Simulation summary

## Ga5 Nb1 (P4/mmm)
PBE results
bulk elastic modulus: 90 GPa

## cubic Na3AlH6
r²SCAN results
bulk elastic modulus: 32 GPa

## zircon-type LuAsO4
r²SCAN results
bulk elastic modulus: 151 GPa

## Gd1 K1 Se2 (R-3m)
r²SCAN results
bulk elastic modulus: 39 GPa

## Nb2N (Pnnm), no spin
r²SCAN results
bulk elastic modulus: 264 GPa

## ilmenite-type MgGeO3 (R-3)
r²SCAN results
bulk elastic modulus: 188 GPa
observed: bulk modulus 180 GPa (single crystal, high-pressure single-crystal X-ray diffraction)

## Cr1 Hf1 Si1 (Pnma), spin-restricted
r²SCAN results
bulk elastic modulus: 188 GPa

## Mg2Ni2In (P4/mbm)
r²SCAN results
bulk elastic modulus: 83 GPa

## Bi1 Ti1 Zr1 (I4/mmm)
PBE results
bulk elastic modulus: 104 GPa

## Cu1 Lu2 P1 S2 (C2)
r²SCAN results
bulk elastic modulus: 76 GPa

## Cu2 Ir1 Ru1 Zn4 (P4/mmm)
r²SCAN results
bulk elastic modulus: 165 GPa

## B10 Nb2 Tb3 (P6/mmm), spin-restricted
PBE results
bulk elastic modulus: 207 GPa

## V2ZnC (P63/mmc)
PBE results
bulk elastic modulus: 159 GPa

## Bi2 Ir1 (Pnnm)
r²SCAN results
bulk elastic modulus: 101 GPa

## Cd1 O6 V2 Zn1 (P-1)
r²SCAN results
bulk elastic modulus: 92 GPa

## Rb1 Sb1 Zn1 (P63/mmc)
r2SCAN+rVV10 results
bulk elastic modulus: 30 GPa

## LiGa4 (I4/m)
PBE results
bulk elastic modulus: 46 GPa

## B1 C3 Re6 (P-6m2)
r²SCAN results
bulk elastic modulus: 416 GPa

## Bi2B2O3Te3 (R32)
r2SCAN+rVV10 results
bulk elastic modulus: 33 GPa

## half-Heusler ScPdSb (F-43m)
r2SCAN+rVV10 results
bulk elastic modulus: 113 GPa

## Bi1 La1 Y1 (I4/mmm)
r²SCAN results
bulk elastic modulus: 52 GPa

## Bi1 Pd4 Sb12 (Im-3)
r²SCAN results
bulk elastic modulus: 79 GPa

## CuCrO2 (R-3m)
r2SCAN+U results
bulk elastic modulus: 173 GPa
observed: bulk modulus 156.7 GPa (powder, high-pressure X-ray diffraction)

## B2 N4 Nd3 (Immm)
PBE results
bulk elastic modulus: 147 GPa

## B2 Ba2 Ca1 O6 (C2/m)
r²SCAN results
bulk elastic modulus: 86 GPa

## C1 Os1 Re2 (P-6m2)
r²SCAN results
bulk elastic modulus: 423 GPa

## C1 N2 Sr1 (I4/mcm)
r²SCAN results
bulk elastic modulus: 73 GPa

## Au3 Ba1 K1 Sb2 (R-3m)
r2SCAN+rVV10 results
bulk elastic modulus: 29 GPa

## Ba1 N1 Nb1 O2 (P4mm)
r2SCAN+rVV10 results
bulk elastic modulus: 122 GPa

## HT-clinoenstatite MgSiO3
PBE results
bulk elastic modulus: 91 GPa
observed: bulk modulus 104 GPa (clinoenstatite HP-C2/c, high-pressure phase)

## MnBeB (P-62m)
PBE results
bulk elastic modulus: 257 GPa

## Os1 P1 Zr1 (P-62m), spin-restricted
PBE results
bulk elastic modulus: 230 GPa